Simulation summary

lithium indium gallium oxide Li<sub>2</sub>InGaO<sub>4</sub> (space group No. 82) by HSE06 (remark: without LO-TO splitting) => highest Γ-point phonon frequency 675 1/cm
tin vanadium sulfide SnVS<sub>4</sub> (space group No. 160) by optB88-vdW => magnetic moment per atom 0.16 Bohr magnetons per atom
Al<sub>4</sub>NPAs<sub>2</sub> (space group No. 111), +2% biaxial (001) strain at constant perpendicular cell length by PBEsol (remark: without LO-TO splitting) => highest Γ-point phonon frequency 465 1/cm
La5AgS8 (space group F-43m) by PBEsol (remark: without LO-TO splitting) => highest Γ-point phonon frequency 314 1/cm
palladium silicide Pd<sub>2</sub>Si (space group No. 71) by r2SCAN => volume 14.0 Å^3/atom; vs lab value: Pd2Si (P-62m): volume 13.94 Å³/atom (diffraction)
lithium thallium bromide Li<sub>3</sub>Tl<sub>2</sub>Br<sub>5</sub> (space group No. 12) by r2SCAN => volume 27.8 Å^3/atom
VFe3 (space group Pm-3m) by GW (G0W0 from PBE) (remark: doubtful) => DOS within ~0.2 eV of E<sub>F</sub> 1.308 states/eV per atom, degree of spin polarisation around E<sub>F</sub> -37.27 %
RbPbSbCl6 (space group P312), at 1.5 GPa by BLYP => mean high-frequency relative permittivity 3.457, zero-frequency electronic refractive index (directional average) 1.859, birefringence n<sub>∥</sub> − n<sub>⊥</sub> relative to the optic axis -0.158
intermetallic Rb<sub>2</sub>CuBi (space group No. 63) by r2SCAN (remark: doubtful) => directionally averaged hole effective mass (harmonic mean) 1.664 m_e
ZrSSe (space group No. 11), (100)-plane biaxial strain: -0.75% by HSE06+D3 (remark: without LO-TO splitting) => highest Γ-point phonon frequency 325 1/cm
P<sub>4</sub>SeTe<sub>5</sub> (space group No. 12) by PET-OMat-S (machine-learned potential) => Voigt–Reuss–Hill shear modulus 19.07 GPa, aggregate Young's modulus Y (VRH) 47.74 GPa, Poisson's ratio (Voigt–Reuss–Hill average) 0.252, longitudinal sound velocity v<sub>l</sub> (polycrystalline) 3.290 km/s, transverse elastic wave velocity in the polycrystal 1.895 km/s, Debye temperature (elastic) 210.7 K
tin sulfide SnS<sub>2</sub> (space group No. 166), (0001)-plane biaxial strain: +1.6% by rVV10 => calculated minimum direct band gap 0.790 eV; vs lab value: unstrained SnS2 (P-3m1): smallest direct gap 2.88 eV (optical measurement)
Zn<sub>5</sub>S<sub>2</sub>SeTe<sub>2</sub> (space group No. 12) by PET-OMat-S (machine-learned potential) (remark: without LO-TO splitting) => highest Γ-point phonon frequency 251 1/cm
bismuth copper oxide BiCuO<sub>2</sub> (space group No. 194) by r2SCAN => directionally averaged hole effective mass (harmonic mean) 1.497 m_e, optical transition energy (median) 5.149 eV
intermetallic MgMnSn (space group No. 129) by optPBE-vdW => DOS within ~0.4 eV of E<sub>F</sub> 0.594 states/eV per atom, largest single-site spin moment (m<sub>max</sub>) 3.163 μ_B
intermetallic LaCuAl (space group No. 44) by PBEsol => bulk modulus 58 GPa
calcium magnesium antimonide CaMg<sub>2</sub>Sb<sub>2</sub> (space group No. 164), +3% biaxial (0001) strain at constant perpendicular cell length by PBEsol => directionally averaged hole effective mass (harmonic mean) 0.191 m_e, energy relative to the unstrained structure 16.22 meV/atom, mean in-plane stress (negative in compression) 2.934 GPa
Lu2CN2O2 (space group P63/mmc) by HSE06 => calculated energy gap 5.17 eV
Y2ZnAl3 (space group P63/mmc) by PET-OMAD-S (machine-learned potential) => bulk modulus 72 GPa
Rb2PdH6 (space group Fm-3m) by PET-OMat-S+D3(BJ) (machine-learned potential) => lowest zone-center optical phonon frequency (negative if imaginary) 77.42 1/cm
intermetallic Ta<sub>2</sub>TiMo<sub>9</sub> (space group No. 71) by LDA (VWN) => DOS within ~0.4 eV of E<sub>F</sub> 0.592 states/eV per atom
CdCN<sub>2</sub> (space group No. 166), (11-20)-plane biaxial strain: +0.8% by r2SCAN => energy relative to the unstrained structure 0.946 meV/atom, mean in-plane stress (negative in compression) 1.542 GPa
Sn<sub>2</sub>GeSiO<sub>8</sub> (space group No. 12) by r2SCAN (remark: without LO-TO splitting) => highest Γ-point phonon frequency 833 1/cm
Gd4P3Sb (space group Cmmm) by r2SCAN => calculated energy gap 0.00 eV
Sr<sub>3</sub>Se<sub>2</sub>Te (space group No. 164) by PBEsol => lowest zone-center optical phonon frequency (negative if imaginary) 71.47 1/cm, mean high-frequency relative permittivity 5.767, zero-frequency electronic refractive index (directional average) 2.401, birefringence n<sub>∥</sub> − n<sub>⊥</sub> relative to the optic axis -0.014
intermetallic CuAu<sub>3</sub>Ag<sub>8</sub> (space group No. 12) by SOGGA => formation enthalpy -0.02 eV atom⁻¹
Y<sub>2</sub>Ge<sub>2</sub>O<sub>7</sub> (space group No. 12), (001)-plane biaxial strain: -1% by G0W0+BSE => n at 589 nm including e–h interaction 1.870; vs lab value: unstrained Y2Ge2O7 (P41212): refractive index 1.84
intermetallic Cr<sub>3</sub>MnSn<sub>2</sub> (space group No. 99) by r2SCAN (remark: without LO-TO splitting) => highest Γ-point phonon frequency 335 1/cm
Al<sub>2</sub>Ga<sub>3</sub>N<sub>2</sub>As<sub>3</sub> (space group No. 160) by r2SCAN+D4 => DOS within ~0.2 eV of E<sub>F</sub> 0.089 states/eV per atom
magnesium cadmium zinc sulfide Mg<sub>2</sub>CdZn<sub>3</sub>S<sub>6</sub> (space group No. 156) by optB86b-vdW => CBM effective mass 0.19 m_e
lanthanum zirconium cobalt silicide LaZrCo<sub>2</sub>Si<sub>2</sub> (space group No. 164), (0001)-plane biaxial strain: -3% by SevenNet-l3i5 (machine-learned potential) (remark: without LO-TO splitting) => highest Γ-point phonon frequency 316 1/cm
AuBe5-type ZrNi5 (space group F-43m) by PBEsol (remark: without LO-TO splitting) => highest Γ-point phonon frequency 415 1/cm